{"compound": "Ce2SnO6", "space_group": "P-3m1", "method": "PET-OMat-S (machine-learned potential)", "volume per atom [A^3/atom]": 12.9}
{"compound": "Hg4Zn4S7Se", "space_group": "P3m1", "method": "Stillinger-Weber (force field)", "volume per atom [A^3/atom]": 22.8}
{"compound": "tetragonal Hf3NbO8", "space_group": "I-42m, No. 121", "method": "PBEsol", "volume per atom [A^3/atom]": 10.8}
{"compound": "6H-SiC", "space_group": "P63mc", "measured": "volume 10.36 Å³/atom (6-layer polytype, diffraction)", "method": "PBEsol", "volume per atom [A^3/atom]": 10.3}